Within r2SCAN+rVV10, K4BaU3O12 (Fmm2) is found to have a formation energy of -3.0 eV/atom.
Within hybrid DFT (HSE06), V₂ZnMg₂O₈ (I4̄, No. 82) is found to have a calculated band gap of 4.8 eV.
HgCs₂GeTe₄ (C2/c, No. 15) was studied in r2SCAN+rVV10, where its bulk modulus equals 17 GPa.
Within self-consistent phonons (a learned potential corrected by r2SCAN, on DFT's structure as the potential relaxed it when warm), Nb₄HfC₄N (I4/mmm, No. 139) (temperature: 300) is found to have a lowest static frequency in the superlattice at 300 K by SCPH in a potential corrected to r2SCAN of 55 cm⁻¹, a static frequency of the softest mode that doubles the cell at 300 K by SCPH in a potential corrected to r2SCAN of 55 cm⁻¹, a static frequency of the lowest optical mode at Γ at 300 K by SCPH in a potential corrected to r2SCAN of 104 cm⁻¹, an anharmonicity σ, with zero-point motion, at 300 K by SCPH in a potential corrected to r2SCAN of 0.20, a volume at 300 K by SCPH in a potential corrected to r2SCAN of 11.46 Å³ per atom and a vibrational free energy at 300 K by SCPH in a potential corrected to r2SCAN of 41.7 meV per atom.
Cd₃HgSe₄ (I4̄2m, No. 121) was studied in r2SCAN+rVV10, where its lattice thermal conductivity along a at 300 K by the Boltzmann equation in r2SCAN equals 1.07 W/(m K), its lattice thermal conductivity along b at 300 K by the Boltzmann equation in r2SCAN equals 1.07 W/(m K), its lattice thermal conductivity along c at 300 K by the Boltzmann equation in r2SCAN equals 1.10 W/(m K), its free path beyond which half of the heat is carried at 300 K by the Boltzmann equation in r2SCAN equals 8.8 nm, its mean lattice thermal conductivity with one isotope of each element at 300 K by the Boltzmann equation in r2SCAN equals 1.09 W/(m K) and its share of the heat-carrying phonons' scattering that is by four-phonon collisions in r2SCAN with dispersion forces at 300 K equals 43 %.
the (101̄1) Ni₄SiO₇ surface (P6₃, No. 173) was studied in r2SCAN+U (remark: may be polar), where its surface energy equals 1.3 J/m2.
Within r2SCANh, TiZn₂O₄ (Imma, No. 74) is found to have an electronic permittivity of 4.59, a lowest optical vibration at Γ of 21 cm⁻¹ and a highest vibration at Γ, with the longitudinal shift of 753 cm⁻¹.
Within DFT (r2SCAN), SnAu₂Sc (Fm3̄m, No. 225) is found to have a density of 11.81 g/cm³, an energy above competing phases of 108 meV/atom, a cohesive energy of 4.11 eV/atom and a states at Fermi level of 0.33 per eV per atom.
The (01-15) surface of Ca2PtInGaAs3 (P-3m1) was studied in r2SCAN+rVV10, where its surface energy equals 0.8 J/m2.
the (010) InSb-IV surface (Cmcm, No. 63) was studied in r2SCAN+rVV10, where its surface energy equals 0.4 J/m2.
Within r2SCAN+D4, ThPo₂Te₃ (Cmcm, No. 63) is found to have a shear modulus of 8 GPa and a Young's modulus of 20 GPa.
Within DFT (r2SCAN), body-centered tetragonal ZnO (temperature: 300) is found to have a lattice thermal conductivity in its best direction at 300 K by the Boltzmann equation in r2SCAN of 28.39 W/(m K), a mean lattice thermal conductivity with one isotope of each element at 300 K by the Boltzmann equation in r2SCAN of 27.34 W/(m K), a share of the heat-carrying phonons' scattering that is by four-phonon collisions at 300 K by the Boltzmann equation in r2SCAN of 13.0 %, a free path beyond which half of the heat is carried at 300 K by the Boltzmann equation in r2SCAN of 90.1 nm, a lattice thermal conductivity along a at 300 K by the Boltzmann equation in r2SCAN of 24.27 W/(m K) and a lattice thermal conductivity along b at 300 K by the Boltzmann equation in r2SCAN of 24.27 W/(m K). Experiment gives ZnO (wurtzite, P63mc) a thermal conductivity of 60 W/(m K) (in the basal plane).
Within DFT-PBEsol, TiScN₂ (R3̄m, No. 166) is found to have a net magnetic moment of 0.0 μB/atom.
WMg₃O₅ (P1̄, No. 2) (spin polarization neglected) was studied in r2SCAN+U, where its formation energy equals -2.5 eV/atom.
Within Meep, on r2SCAN+rVV10, Hf₄SbN₄Br₂ (R3̄m, No. 166) (gap: HSE06, wavelength: 248, period: 100, width: 30, height: 150) is found to have a wire-grid extinction ratio at 248 nm of 42.8 dB and a wire-grid transmittance at 248 nm of 42 %.
Within DFT (r2SCAN), α-WB (I4₁/amd, No. 141) is found to have a bulk modulus of 362 GPa. When it is measured, the bulk modulus is 381 GPa (powder, radial X-ray diffraction in a diamond anvil cell to 36 GPa).
Within DFT (r2SCAN), BiTe₄I (P3m1, No. 156) is found to have an electronic permittivity of 16.70, a lowest optical vibration at Γ of 12 cm⁻¹ and a highest vibration at Γ, with the longitudinal shift of 174 cm⁻¹.
Within linear response in PBEsol, BeMn₃Si₄ (P4/mmm, No. 123) is found to have an electron-phonon coupling λ of 0.34.
Ti₅Ge₂N₈ (R3̄m, No. 166) was studied in DFT (r2SCAN), where its volume equals 10 Å³/atom.
Al₂Si₅C₅N₂ (R3m, No. 160) was studied in hybrid DFT (HSE06), where its least vertical distance from the electrons' band to the next, near its edge, in HSE06, up to 5 eV equals 0.86 eV.
Within DFT (r2SCAN), SnAu₂CdS₄ (P2/c, No. 13) is found to have a shear modulus of 15 GPa and a Young's modulus of 42 GPa.
Within r2SCAN+rVV10, RbTlCdTe3 (Cc) is found to have a net magnetic moment of 0.0 μB/atom.
Within Boltzmann equation in PET-MAD, on a structure that the potential relaxed and DFT didn't, AuTlSe (Pbca, No. 61) (temperature: 300) is found to have a mean lattice thermal conductivity at 300 K by the Boltzmann equation in a learned potential of 0.34 W/(m K), a lattice thermal conductivity in its best direction at 300 K by the Boltzmann equation in a learned potential of 0.63 W/(m K), a lattice thermal conductivity in its worst direction at 300 K by the Boltzmann equation in a learned potential of 0.18 W/(m K), a ratio of the best direction's lattice thermal conductivity to the worst's at 300 K by the Boltzmann equation in a learned potential of 3.48, a mean lattice thermal conductivity with one isotope of each element at 300 K by the Boltzmann equation in a learned potential of 0.34 W/(m K) and a mean width of the phonons, as a share of their frequency, at 300 K by the Boltzmann equation in a learned potential of 7.90 %.
the (110) Bi₂CaNa₄ surface (I4̄2d, No. 122) was studied in r2SCAN+rVV10 (remark: perhaps lowered by a distortion), where its surface energy equals 0.3 J/m2.
Within DFT (r2SCAN), NbAl₃Li₄O₈ (P3m1, No. 156) is found to have a mean screening shift of O 1s of 2.18 eV.
Within r2SCAN+U, Mn₂Ni₃Mg₈O₁₃ (P1, No. 1) is found to have a bulk modulus of 174 GPa.
Within DFT (r2SCAN), Ca4In2O (I41/amd) is found to have a volume of 24 Å³/atom.
Within r2SCAN, harmonic, K₂Hf₃O₈ (P2₁/m, No. 11) is found to have a lowest optical phonon at Γ (negative if imaginary) by r2SCAN of 64 cm⁻¹, a highest phonon at Γ without the LO shift by r2SCAN of 938 cm⁻¹, a lowest phonon among the waves that double the cell (negative if imaginary) by r2SCAN of 22 cm⁻¹, a most imaginary phonon (negative, or 0 if there is none) by r2SCAN of 0 cm⁻¹, a top of the phonon spectrum by r2SCAN of 940 cm⁻¹ and a mean phonon frequency by r2SCAN of 322 cm⁻¹.
the (211) AgIrDy₂ surface (Fm3̄m, No. 225) was studied in DFT (r2SCAN), where its work function equals 3.2 eV.
Within hybrid DFT (HSE06), Ba2TbInSe5 (Cmc21) (remark: 4f levels left out) is found to have a calculated band gap of 2.0 eV.
the (001) ZrPbS₃ surface (Pnma, No. 62) was studied in r2SCAN+rVV10, where its surface energy equals 0.7 J/m2.
GeAsSe (Pnna, No. 52) was studied in HSE06+D3, where its formation energy equals -0.2 eV/atom.